Simulation summary

crystal	space group	system	functional	remark	result	experimental value
Ga2AlB3N6	Amm2	-	LDA	doubtful	harmonic average of the effective mass of holes over crystal directions 0.700 m₀	-
InGa2As3	I-4m2	-	GFN1-xTB (tight binding)	-	K0 61 GPa	-
HfSiC2	P63mc	-	PBE+SOC	-	harmonic average of the effective mass of holes over crystal directions 0.421 m₀	-
omega-Mo	-	-	spline MEAM (force field)	-	energy relative to bcc 332.5 meV per atom	-
O3-type NaCrS2	R-3m	-3% (0001) biaxial strain	PBEsol	without LO-TO splitting	ω_max(Γ) 336 cm-1	-
MnO2	P42nm	+1% [110] uniaxial strain, lateral dimensions fixed	r²SCAN	-	total magnetic moment per atom 0.0 μB/atom	-
hexagonal Ta5Si3	-	-1% (0001) biaxial strain	PBE	-	strain component in the direction normal to (0001) 0.606 %	-
alpha-AlH3	-	pressure: 3 GPa	r²SCAN	-	lowest zone-centre optic mode frequency (negative when imaginary) 328.5 cm-1	-
LaCuOSe	P4/nmm	-2% (001) biaxial strain	WC	-	theoretical lowest direct bandgap 1.479 eV	unstrained LaCuOSe (P4/nmm): band gap 2.8 eV (powder, diffuse reflectance absorption edge)
Co2Pd3Si10	I4/mmm	+0.8% (001) biaxial strain	MACE-MPA-0 (machine-learned potential)	-	volume 15 Å^3/atom	-
Mg2HgZnS4	Cm	-	r2SCAN+rVV10	-	harmonic average of the effective mass of holes over crystal directions 0.794 m₀	-
marcasite-type RuSb2	Pnnm	-2% (001) biaxial strain	PBEsol	without LO-TO splitting	ω_max(Γ) 270 cm-1	-
TaNbV2N4	Pm	+1.5% uniaxial strain along [100]	PET-OMat-S (machine-learned potential)	-	volume 10 Å^3/atom	-
MgSnN2	P3m1	+0.8% biaxial strain in the (11-20) plane	PBE	-	strain energy per atom 1.110 meV per atom; ⟨σ∥⟩ (tension positive) 1.675 GPa	-
Ge2Sn	P3m1	-	rSCAN	-	electronic density of states near the Fermi level (within about 0.2 eV) 0.037 states/eV per atom	-
WPtS4	P-6m2	-	PET-MAD-S 1.6 (machine-learned potential)	doubtful: it includes the strain energy of another functional's geometry	formation energy per atom -0.4 eV/atom	-
LiAsO3	R-3c	+1% (0001) biaxial strain	GLLB-SC	-	average electron effective mass 0.55 m₀	-
Cu3NbSe2S2	Cmm2	+0.5% biaxial strain in the (001) plane	PBE	-	theoretical band gap Eg 1.4 eV	-
TiVO4	I-4m2	+1% (110) biaxial strain	PBEsol	-	electronic density of states near the Fermi level (within about 0.2 eV) 0.525 states/eV per atom; spin polarization near EF 90.29 %; highest spin moment of any atom 0.741 Bohr magnetons; strain energy per atom 1.379 meV per atom; ⟨σ∥⟩ (tension positive) 2.016 GPa	-
CaSbO3	Pm-3m	-	LDA	-	formation energy per atom -2.1 eV/atom	-
HfSnSe4	Imma	-	PBEsol	-	formation energy per atom -0.8 eV/atom	-
Cs2LiFeF6	P-3m1	-	PBE+U	-	total magnetic moment per atom 0.5 μB/atom	-
Ge3C	P-4m2	-	GFN1-xTB (tight binding)	without LO-TO splitting	ω_max(Γ) 490 cm-1	-
PtRuNi2Si4	Pm	+1.6% biaxial strain in the (001) plane	PBE	-	electronic density of states near the Fermi level (within about 0.2 eV) 0.329 states/eV per atom; strain energy per atom 5.860 meV per atom; ⟨σ∥⟩ (tension positive) 4.299 GPa	-